1. orthorhombic TiVO4 (space group Cmmm), (0 1 0) facet, 9.9 Å thick film: vdW-DF2 theoretical band gap 0.00 eV
2. triclinic CoCuAs4 (space group P-1): PW91 theoretical band gap 0.00 eV
3. beta-Si3N4 (space group P63/m), (0001) surface, 5.8 Å film: PBE theoretical band gap 2.34 eV [measured: bulk Si3N4 (amorphous): band gap = 5.0 eV (stoichiometric)]
4. trigonal SnSi3 (space group P3m1), (11-20) facet, H-capped slab of thickness 4.0 Å: LAK theoretical band gap 3.26 eV
5. ilmenite-type ZnSnO3 (space group R-3): PBE+U theoretical band gap 1.49 eV [measured: band gap = 3.7 eV (powder, optical absorption)]
6. hexagonal ZrTiN2 (space group P-6m2), (11-20) facet, 6.2 Å thick film: PBE theoretical band gap 0.00 eV
7. SbBN2 (space group R3m): PBEsol theoretical band gap 0.00 eV
8. TiPdSi2 (space group Pmn21), (010) surface, 11.8 Å film: PBEsol theoretical band gap 0.00 eV
9. monoclinic Cd3Zn2S5 (space group Cm), (0 1 0) facet, 4.0 Å thick film: HSEsol theoretical band gap 3.26 eV
10. triclinic Cs4Mg2SbAsI2 (space group P1): HSE03 theoretical band gap 1.77 eV
11. NaLiNb2O6 (space group R3): HSE06@PBE theoretical band gap 5.07 eV
12. triclinic YScGeSiO7 (space group P1): HSE06 theoretical band gap 6.27 eV